DFT results

Formula & Symmetry & Theory & Average volume per atom [Å^3/atom] & measured \\
\hline
Li2CuSn & F-43m & PET-OMat-S (machine-learned potential) & 15.6 & volume 15.49 Å³/atom (diffraction) \\
cubic BAs & F$\bar{4}$3m & PBEsol & 13.6 & volume 13.63 Å³/atom (diffraction) \\